Calculated properties

Task: estimate the r2SCAN result for AlN in Pmn21.
Answer: volume per atom 10.6 Å³ per atom
When AlN (P63mc) is measured, the volume is 10.43 Å³/atom (diffraction).

Q: What does r2SCAN give for Ni5SbTe2 in I4/mmm?
A: The minimum eigenvalue of the electron-phonon resistivity tensor ρ_e-ph at 300 K is 20.25 μΩ·cm, the ratio of the largest to the smallest principal resistivity is 11.14, the r2SCAN electron-phonon resistivity at 77 K in the Ziman approximation is 5.23 μΩ·cm, the phonon-limited temperature coefficient of resistivity α (r2SCAN, 300 K) is 0.354 % per K, the Drude momentum relaxation time at T = 300 K calculated with r²SCAN is 11.5 fs and the Drude plasma frequency calculated with r2SCAN is 3.83 eV.

Task: estimate the isotropic Eliashberg theory in r2SCAN result for Nb4MoSiP2 in I4/mcm (spin-orbit: if heavy).
Answer: isotropic Eliashberg T_c 1.4 K

Task: estimate the r2SCAN result for NaMn2Te3 in P63/mmc.
Answer: shear modulus μ 14 GPa and Young's modulus E 38 GPa